First-principles data

r2SCAN run on ordered In₀.₅Ga₀.₅N [P3m1] finished: volume per atom = 13.5 Å³ per atom
PBEsol run on CdIn2SnSb4 [Cm] finished: volume per atom = 34.5 Å³ per atom
PBE run on magnesium selenide [R3m] finished: volume per atom = 26.9 Å³ per atom
PBE run on B1 Co3 Fe1 Ho1 [P6/mmm] finished: volume per atom = 12.4 Å³ per atom
PET-OMat-S+D3(BJ) (machine-learned potential) run on 19H-carborundum, -1% biaxial strain in the (10-10) plane finished: volume per atom = 10.1 Å³ per atom; vs expt.: unstrained SiC (P3m1): volume = 10.34 Å³/atom (diffraction)
PET-OMat-S (machine-learned potential) run on In2 Mg1 S6 Ti1 [R3] finished: volume per atom = 21.2 Å³ per atom
MACE-MPA-0 (machine-learned potential) run on Ge1 Si5 [P6̄m2] finished: volume per atom = 21.0 Å³ per atom
PBE+D3(BJ) run on elemental tin [Pm3̄m] finished: volume per atom = 28.2 Å³ per atom; vs expt.: Sn (I41/amd): volume = 27.05 Å³/atom (diffraction)
PET-MAD-S 1.6 (machine-learned potential) run on B2 C2 In1 Mg1 [Pmm2] finished: volume per atom = 11.6 Å³ per atom
MS2 run on tellurium [Pm3̄m], -1.5% biaxial strain in the (110) plane finished: volume per atom = 30.4 Å³ per atom; vs expt.: unstrained Te (P3121): volume = 34.00 Å³/atom (diffraction)
r2SCAN+rVV10 run on zinc-blende mercuric selenide, +2.4% biaxial strain in the (111) plane finished: volume per atom = 30.0 Å³ per atom; vs expt.: unstrained HgSe (F-43m): volume = 28.07 Å³/atom (diffraction)
PW91 run on zinc-blende gallium(III) nitride, +1.2% biaxial strain in the (110) plane finished: volume per atom = 12.3 Å³ per atom; vs expt.: unstrained GaN (P63mc): volume = 11.52 Å³/atom (diffraction)
r2SCAN run on SnSe2O6 [Pa-3], -1.5% uniaxial strain along [001] finished: volume per atom = 15.4 Å³ per atom
LDA run on Al1 N7 Sc3 Y3 [R3m] finished: volume per atom = 11.8 Å³ per atom
PBEsol+D3(BJ) run on F3 Li1 Na2 [P3̄m1], -1% biaxial strain in the (0001) plane finished: volume per atom = 10.4 Å³ per atom
rev-vdW-DF2 run on rock-salt SnTe [Fm-3m] finished: volume per atom = 32.5 Å³ per atom; vs expt.: volume = 31.55 Å³/atom (diffraction)
LDA run on ordered AlP₀.₅As₀.₅ [R3m] finished: volume per atom = 21.4 Å³ per atom
r2SCAN+rVV10 run on Re [Fm-3m] finished: volume per atom = 14.7 Å³ per atom; vs expt.: Re (P63/mmc): volume = 14.71 Å³/atom (diffraction)
r2SCAN run on cubic perovskite calcium hafnium oxide [Pm3̄m], at 12 GPa finished: volume per atom = 12.7 Å³ per atom
PBE+D3(BJ) run on Mo1 S3 Te1 W1 [P3m1] finished: volume per atom = 18.8 Å³ per atom
r2SCAN+rVV10 run on Mg2CdHg3O6 [R3] finished: volume per atom = 15.0 Å³ per atom
PBE run on S2 Se2 Sn3 Zn1 [I4/mmm] finished: volume per atom = 24.5 Å³ per atom
MACE-MPA-0 (machine-learned potential) run on La1 O4 Sc1 Sr1 [I4mm] finished: volume per atom = 14.8 Å³ per atom
MACE-MPA-0 (machine-learned potential) run on Ir5 Sn7 [I4mm] finished: volume per atom = 20.3 Å³ per atom
rev-vdW-DF2 run on TiReS4 [P-6m2], at 6 GPa finished: volume per atom = 16.6 Å³ per atom
LAK run on Co5 Ru1 Ta1 Ti1 [Pmm2] finished: volume per atom = 12.5 Å³ per atom
LAK run on NiAs-type nickel monoantimonide, +1% uniaxial strain along [0001] finished: volume per atom = 18.2 Å³ per atom; vs expt.: unstrained NiSb (P63/mmc): volume = 17.22 Å³/atom (diffraction)
PBE+D3(BJ) run on B3 Ga1 N3 P1 [Cm] finished: volume per atom = 11.4 Å³ per atom
PET-MAD-S 1.6+D3(BJ) (machine-learned potential) run on Sn3PtS6Se2 [Cm] finished: volume per atom = 22.5 Å³ per atom
PET-OMat-S (machine-learned potential) run on Al1 Cr4 N3 [P6₃/mmc] finished: volume per atom = 10.0 Å³ per atom
SCAN run on Nb1 W1 [Cmmm], at 3 GPa finished: volume per atom = 16.3 Å³ per atom
PBE run on In2GaAlP4 [P-42m] finished: volume per atom = 23.5 Å³ per atom